First-principles data

PBE0 predicts that InScZnO4 in R3m, rhombohedral has a theoretical min. direct gap of 4.239 eV.

r2SCAN+rVV10 predicts that beta-MoTe2 has an atomic volume of 26.1 Å3/atom. Measurements on MoTe2 (P63/mmc) find a volume of 24.96 Å³/atom (diffraction).

DFT-r2SCAN predicts that Au substituting for Cu in IrCo2CuAl4 in R-3m (1 in 4) has a DOS within ~0.4 eV of EF of 0.327 states/eV per atom, an electron spin polarization in an energy window around EF of -14.52 % and a maximum spin magnetic moment on a single atom of 1.152 μ_B.

DFT-r2SCAN gives the (100) surface of Si3C in Pmn21, orthorhombic (5.0 Å thick film) a DOS within ~0.2 eV of EF of 0.170 states/eV per atom.

DFT-PBE predicts that the (010) surface of TiSi in Cmmm, orthorhombic (16.7 Å thick film) has a DOS within ~0.2 eV of EF of 0.672 states/eV per atom.

PBEsol+U gives Rb3Mn2Cl7 in I4/mmm, tetragonal a maximum spin magnetic moment on a single atom of 4.634 μ_B. In experiments on Rb3Mn2Cl7 (I4/mmm), the ordered moment is 4.2 μB (Sr3Ti2O7 type, for Mn, along c, grown from the melt, neutron diffraction).

DFT (LDA) predicts that the (001) surface of LiF (17.6 Å thick film) has a surface formation energy of 0.49 J m⁻². When LiF (Fm-3m) is measured, the surface energy is 0.34 J/m² (single crystal).

DFT (LDA) predicts that ordered Ga0.5Al0.5P in P3m1, trigonal has a lattice parameter a of 3.820 Å and a c of 18.89 Å.

PBE0@PBE gives a (0001) film of In2O3 (about 10 Å thick) a conduction band minimum below the vacuum level of 4.58 eV.

DFT-PBEsol gives ordered Hf0.5Zr0.5N in Pmmn, orthorhombic a DOS within ~0.2 eV of EF of 0.259 states/eV per atom, an arithmetic mean of the Voigt and Reuss shear moduli of 166.3 GPa, a Hill-averaged Young's modulus of 414.9 GPa, a Poisson's ratio (Voigt–Reuss–Hill average) of 0.247, a vL (polycrystal) of 6.812 km s⁻¹ and a polycrystalline transverse sound velocity of 3.948 km s⁻¹.

DFT (LDA) predicts that a two-dimensional (2D) nanosheet of 1T-SnSe2 (2 layers thick) has an average electron effective mass of 0.30 m_e.

DFT-HSE06 gives a sheet of Hf2ZrS2Se4 in Cm (1 layer) a conduction band minimum below the vacuum level of 4.81 eV.

HSE06@PBE predicts that Mg2GeSiN4 in I-4, tetragonal has a theoretical widest DOS gap near the Fermi level EF of 4.814 eV and a theoretical E_LUMO − E_HOMO of 4.814 eV.

PET-OMAD-S (machine-learned potential) gives In2NP in R3m an atomic volume of 20.2 Å3/atom.

DFT-r2SCAN predicts that a neutral vacant Si site (next to 9 Si, 1 Ti, 1 W and 3 Zr) in ZrTiWSi6 in P2, monoclinic (36-atom supercell, elemental reference states) has a defect formation enthalpy ΔHf of 2.23 eV.

DFT-r2SCAN predicts that BiF3 in Pm-3m, cubic has an atomic volume of 23.2 Å3/atom. Experimentally, BiF3 (Fm-3m) has a volume of 12.09 Å³/atom (295 K, diffraction).

DFT-HSE06 predicts that a neutral I-on-Br antisite in ordered CsI0.75Br0.25 in Im-3m, cubic (simulation box of 32 atoms) has a theoretical widest DOS gap near the Fermi level EF of 4.776 eV and a theoretical E_LUMO − E_HOMO of 4.776 eV.

MACE-MPA-0+D3(BJ) (machine-learned potential) predicts that the (001) surface of YNbO4 in P2/c (10.5 Å film) (remark: doubtful: the cells may differ in a second way, such as a distortion that only some of them made, so their differences needn't come from the stated change) has a surface formation energy of 1.15 J m⁻².

DFT-PBEsol gives a neutral Ge-on-Si antisite in ordered Sn0.25Ge0.625Si0.125 in P3m1, trigonal (simulation box of 32 atoms) an average nearest-neighbor outward relaxation at the defect site of 0.031 Å and a largest displacement magnitude among host-lattice atoms of 0.040 Å.

DFT-PBEsol predicts that the (110) surface of MnNiAl2 in P4/mmm, tetragonal (7.9 Å thick film) has an electron work function of 4.71 eV.

rev-vdW-DF2 predicts that a two-dimensional (2D) nanosheet of PbO in Pmn21, orthorhombic (2 layers thick) has a cleavage energy of 0.29 J m⁻².

DFT-PBEsol predicts that TaNbW2S7O in Cm has a formation enthalpy of -0.89 eV atom⁻¹.

DFT (LDA) gives the (10-10) surface of MnPdGe in P-62m, hexagonal (10.0 Å thick film) a surface formation energy of 1.80 J m⁻².

vdW-DF-cx predicts that ZrTe5 in Cmcm, orthorhombic (remark: doubtful: it includes the strain energy of another functional's geometry) has a formation enthalpy of -0.47 eV atom⁻¹.